DFT results

According to CHGNet 0.3.0 (machine-learned potential), hexagonal ZnPbTi4N2 (space group P-6m2) (+0.8% biaxial strain in the (0001) plane) has a cell volume per atom of 14.5 Å3/atom.
At the BLYP level, ilmenite-type CuVO3 (space group R-3) (+4.5% uniaxial strain along [0001]) shows a cell volume per atom of 11.0 Å3/atom.
According to PET-OMat-S (machine-learned potential), tetragonal Cr2NiCu (space group P4/mmm) has a cell volume per atom of 11.4 Å3/atom.
According to r²SCAN, ZnSiO3 (space group R32) (-1.5% biaxial strain in the (0001) plane) has a cell volume per atom of 8.7 Å3/atom. In the lab, unstrained ZnSiO3 (C2/c) shows a volume of 11.05 Å³/atom (diffraction).
According to GGA-PBEsol, TaPt6Pb (space group Amm2) (+1% biaxial strain in the (100) plane) has a cell volume per atom of 16.3 Å3/atom.
At the PET-MAD-S 1.6 (machine-learned potential) level, tetragonal Ag3AuIn8 (space group I4122) shows a cell volume per atom of 22.5 Å3/atom.
According to r²SCAN, rhombohedral In2Al3P2Sb3 (space group R3m) has a cell volume per atom of 27.8 Å3/atom.
At the HSE level, tetragonal Ru2PtAl3 (space group P4/mmm) shows a cell volume per atom of 13.4 Å3/atom.